Crystal & Symmetry & System & Functional & Average volume per atom [Å³ per atom] & expt. \\
\hline
PdIrSi$_{2}$ & Pmc2$_{1}$ & - & MACE-MPA-0 (machine-learned potential) & 15 & - \\
MoNbTaP$_{3}$ & Amm2 & uniaxially strained by +1% along [100] & r²SCAN & 15 & - \\
VInPb$_{2}$O$_{6}$ & P4/mmm & - & PET-MAD-S 1.6 (machine-learned potential) & 13 & - \\
h-MgO & P63/mmc & at 12 GPa & SevenNet-0 (machine-learned potential) & 10 & MgO (Fm-3m) at ambient pressure: volume 9.28 Å³/atom (77 K, diffraction) \\